Calculated properties

According to r2SCAN meta-GGA, monoclinic In5Pt [P2_1/m] has an atomic volume of 24 Å³/atom.
According to HSE06 hybrid DFT, Zn2TaN3 [Cmc21] has an atomic volume of 13 Å³/atom.
At the r2SCAN meta-GGA level, monoclinic As2In3P [Pm] shows an atomic volume of 28 Å³/atom.
According to PET-OMAD-S (machine-learned potential), triclinic O5V2 [P-1] has an atomic volume of 13 Å³/atom. In experiments on O5V2 (Pmmn), the volume is 12.65 Å³/atom (diffraction).